When Ag₃La₄Pd (Pmm2) (biaxial ε_∥ = -1.5%, (001) plane) is calculated with r2SCAN meta-GGA, the unit-cell parameter a is 3.979 Å, the b lattice parameter is 4.820 Å, the lattice constant c is 11.59 Å, the ρ_calc is 7.365 g/cm3, the avg. NN distance r_NN is 3.092 Å and the minimum first-shell distance around La is 3.115 Å. When MgCuAgI4 (C2) is calculated with HSE06 hybrid DFT, the unit-cell parameter a is 9.098 Å, the b lattice parameter is 12.34 Å, the lattice constant c is 6.432 Å, the ρ_calc is 4.576 g/cm3 and the avg. NN distance r_NN is 2.694 Å. When Mo2SSe3 (P21/m) is calculated with HSE06+D3, the unit-cell parameter a is 5.589 Å, the b lattice parameter is 3.230 Å, the lattice constant c is 12.98 Å, the ρ_calc is 6.531 g/cm3, the avg. NN distance r_NN is 2.443 Å and the conventional unit-cell parameter β is 90.45 deg. Measurements on unstrained Pd2Al3 (P-3m1) find a = 4.21, c = 5.15 Å and a density of 6.132 g/cm³ (X-ray). When δ-Pd2Al3 (P-3m1) (-2% uniaxial strain along [1-100]) is calculated with r2SCAN meta-GGA, the unit-cell parameter a is 4.163 Å, the lattice constant c is 5.178 Å, the ρ_calc is 6.195 g/cm3, the avg. NN distance r_NN is 2.524 Å, the minimum first-shell distance around Al is 2.524 Å and the longest Al–neighbour distance in the first coordination sphere is 3.060 Å. When AuAgIn2 (P3m1) is calculated with r2SCAN meta-GGA, the unit-cell parameter a is 3.326 Å, the lattice constant c is 9.033 Å, the ρ_calc is 10.26 g/cm3, the avg. NN distance r_NN is 2.861 Å, the minimum first-shell distance around In is 2.848 Å and the longest In–neighbour distance in the first coordination sphere is 3.326 Å. When Al₅Cu₂Ni₂Rh (P4mm) (biaxial ε_∥ = -1%, (001) plane) is calculated with r2SCAN meta-GGA, the unit-cell parameter a is 2.911 Å, the lattice constant c is 14.65 Å, the ρ_calc is 6.450 g/cm3, the avg. NN distance r_NN is 2.508 Å, the minimum first-shell distance around Ni is 2.461 Å and the longest Ni–neighbour distance in the first coordination sphere is 2.936 Å. Experiment gives La3NbO7 (Pnma) a = 7.747, b = 11.149, c = 7.611 Å (diffraction, on the paper's own axes). When La₃NbO₇ (Pnma) is calculated with r2SCAN meta-GGA, the unit-cell parameter a is 7.761 Å, the b lattice parameter is 11.17 Å, the lattice constant c is 7.683 Å, the ρ_calc is 6.198 g/cm3, the avg. NN distance r_NN is 2.156 Å and the minimum first-shell distance around O is 1.935 Å. We ran r2SCAN meta-GGA on Ag₂Al₃Hf₃Ir (P6̄2m) (at 12 GPa) and found that its unit-cell parameter a is 6.496 Å, its lattice constant c is 4.079 Å, its ρ_calc is 11.41 g/cm3, its avg. NN distance r_NN is 2.584 Å and its Ag-site bond length averaged over the 9 nearest neighbours is 2.728 Å. We ran r2SCAN meta-GGA on CuIr₃Si₄Zr₂ (P4̄m2) and found that its unit-cell parameter a is 3.925 Å, its lattice constant c is 10.07 Å, its ρ_calc is 10.00 g/cm3 and its avg. NN distance r_NN is 2.474 Å. We ran r2SCAN+D3(BJ) on F₆NO₂Pt (Cmmm) (at 2 GPa) and found that its unit-cell parameter a is 6.332 Å, its b lattice parameter is 6.782 Å, its lattice constant c is 5.464 Å, its ρ_calc is 5.025 g/cm3, its avg. NN distance r_NN is 1.669 Å and its minimum first-shell distance around O is 1.130 Å. When BrCl₃O₂Os₂ (C2) is calculated with r2SCAN+rVV10, the unit-cell parameter a is 5.190 Å, the b lattice parameter is 11.25 Å, the lattice constant c is 5.193 Å, the ρ_calc is 6.557 g/cm3, the avg. NN distance r_NN is 2.141 Å and the conventional unit-cell parameter β is 91.01 deg. When AgIn₄Ni₇ (Imm2) (at 5 GPa) is calculated with r2SCAN meta-GGA, the unit-cell parameter a is 4.289 Å, the b lattice parameter is 10.44 Å, the lattice constant c is 7.447 Å, the ρ_calc is 9.742 g/cm3, the avg. NN distance r_NN is 2.488 Å and the minimum first-shell distance around Ni is 2.389 Å.